Computed values

Q: What does HSE06 give for ZrV2Se4 [Cm]?
A: The magnetic moment per atom is 0.0 Bohr magnetons per atom.

Task: estimate the HISS result for CoZr4N5 [I4/m] (AFM, alternating (001) planes).
Answer: magnetic moment per atom 0.0 Bohr magnetons per atom

Q: What does HSEsol give for AgAlGeSe4 [I-4] (remark: doubtful)?
A: The conduction-band effective mass is 0.21 mₑ.

Q: What does PBEsol give for L12-ordered CoPt3 (+1.5% uniaxial deformation along [110]) (remark: doubtful)?
A: The magnetic moment per atom is 0.7 Bohr magnetons per atom.
In the lab, unstrained Co0.25Pt0.75 (Pm-3m) shows a saturation moment per atom of 0.7 μB.

Q: What does HSE06+D3(BJ) give for Mo2ZrSnS8 [Amm2]?
A: The magnetic moment per atom is 0.1 Bohr magnetons per atom.

Q: What does r2SCAN give for arsenic(II) sulfide [C2/c] (under 3 GPa pressure)?
A: The direction-averaged hole mass mh (harmonic mean) is 0.596 mₑ.

Q: What does LDA give for scandium sesquioxide [R-3]?
A: The V/N is 12 Å³ per atom.
In the lab, Sc2O3 (Ia-3) shows a volume of 11.96 Å³/atom (diffraction).

Task: estimate the PET-OMat-S+D3(BJ) (machine-learned potential) result for C3H3BrN2O3 [P21/m] (under 2 GPa pressure).
Answer: V/N 11 Å³ per atom

Task: estimate the HSE06 result for chromous bromide [C2/m].
Answer: computed Eg 3.0 eV

Task: estimate the LDA result for Pt5Ag [Cmmm].
Answer: R at 589 nm 74.65 %, refractive index n (λ = 589 nm) 1.982, extinction coefficient k at 589 nm 4.731, refractive index n (λ = 193 nm) 1.654 and extinction coefficient k at 193 nm 1.355

Task: estimate the r2SCAN result for Cd8SeTe7 [R3m].
Answer: direction-averaged hole mass mh (harmonic mean) 0.224 mₑ

Q: What does HSE06 give for cadmium tin diarsenide [Amm2]?
A: The electronic density of states near the Fermi level (within about 0.4 eV) is 0.100 states/eV per atom.